At the HSE level, Au1 C1 N1 O1 (space group Pm) shows a strong-absorption onset (α = 10 μm⁻¹) of 2.018 eV, a spectral reflectance at 589 nm of 25.41 %, a 589 nm refractive index of 2.925, a k at 589 nm of 0.530, a 193 nm refractive index of 1.946 and a k at 193 nm of 1.697.
According to MACE-MPA-0 (machine-learned potential), Fe3Co4Pd3 (space group P3m1) has a mean atomic volume of 12.9 A^3/atom.
According to HSE, CoNi3Au2Sn8 (space group Pm) (on the lattice of CoPd3Au2Sn8) has an electronic density of states near the Fermi level (within about 0.4 eV) of 0.325 states/eV per atom.
At the HSE level, ordered Ca0.5Ba0.5InCl3 (space group R3) shows a calculated VBM–CBM gap of 4.57 eV.
In experiments on Ni2 Si2 Zr1 (I4/mmm), the volume is 13.61 Å³/atom (diffraction). According to MACE-MPA-0 (machine-learned potential), Ni2 Si2 Zr1 (space group I4/mmm) has a mean atomic volume of 13.8 A^3/atom.
According to r²SCAN, MoCoSi (space group Pnma) has a unit-cell edge length a of 6.019 Å, a cell parameter along the b axis of 3.586 Å, a cell parameter along the c axis of 6.880 Å, a density of 8.185 g cm⁻³, a mean nearest-neighbour distance of 2.336 Å and a closest interatomic contact involving molybdenum of 2.520 Å.
At the GGA-PBEsol level, Fe2 Ni2 Pt3 (space group Cm) (-3% (010) biaxial strain) shows a unit-cell edge length a of 8.439 Å, a cell parameter along the b axis of 2.757 Å, a cell parameter along the c axis of 7.552 Å, a density of 15.44 g cm⁻³, a mean nearest-neighbour distance of 2.485 Å and a minimum first-shell coordination distance d_min of Fe of 2.405 Å.
At the PET-OMat-S (machine-learned potential) level, MnRu3Ga4 (space group P4/mmm) (on the lattice of MnFe3Ga4) shows a bulk modulus of 277 GPa.
According to AM05, HgZn3S4 (space group R3m) (remark: doubtful: it includes the strain energy of another functional's geometry) has a formation enthalpy of -0.52 eV per atom.
At the r²SCAN level, Au1 Ca2 P1 (space group R3m) shows a mean atomic volume of 27.0 A^3/atom.
At the LDA level, Pb3 S1 Se2 (space group P-3m1) (remark: without LO-TO splitting) shows a highest Γ-point phonon frequency of 204 1/cm.
According to GGA-PBEsol, Ag1 Mg1 Se4 Zn2 (space group Ama2) has an electronic density of states near the Fermi level (within about 0.4 eV) of 0.380 states/eV per atom and a relative energy vs. I-42m ordering of -12.46 meV per atom.
At the SevenNet-l3i5 (machine-learned potential) level, F6 Sr2 Zn1 (space group I4/mmm) shows a lowest Γ-point phonon frequency excluding acoustic modes (imaginary reported as negative) of -31.08 1/cm.
At the GGA-PBEsol level, As3 Ba2 Cu3 Sr1 (space group R32) (+1% uniaxial deformation along [11-20]) shows an electronic density of states near the Fermi level (within about 0.4 eV) of 0.289 states/eV per atom, an E(ε) − E(0) of 0.793 meV per atom and a σ_uniaxial (tensile > 0) of 1.130 GPa.
According to r²SCAN, Ge1 Pb1 Se4 Sr1 (space group Ama2) has a mean atomic volume of 29.2 A^3/atom.
According to HSE, Ba1 Ni2 Ru3 (space group P6/mmm) has a mean atomic volume of 16.4 A^3/atom.